PET-OMAD-S (machine-learned potential) predicts that orthorhombic Ag2Se has a volume of 18.9 Å³/atom. Measurements on it find a volume of 19.80 Å³/atom (diffraction).

DFT-PBEsol gives zinc-blende CdSe in F-43m a volume of 28.2 Å³/atom. As measured, CdSe (P63mc) has a volume of 28.05 Å³/atom (diffraction).

PET-OMat-S (machine-learned potential) gives Au4Sc2Mg2B in I4/mmm a volume of 18.1 Å³/atom.

DFT-r2SCAN predicts that CuW5 in Cmmm has a volume of 15.4 Å³/atom.

DFT-r2SCAN predicts that SrAsPN4 in Cc has a volume of 13.3 Å³/atom.

DFT-HSE06 gives In2CuAgS4 in I-42m a volume of 23.0 Å³/atom.

DFT-PBEsol predicts that PtMoHf2 in P4/mmm has a volume of 17.6 Å³/atom.

MACE-MPA-0 (machine-learned potential) predicts that MnTe in Cmc21 (+1.6% uniaxial strain along [100]) has a volume of 33.5 Å³/atom. In the lab, unstrained MnTe (P63/mmc) shows a volume of 24.89 Å³/atom (diffraction).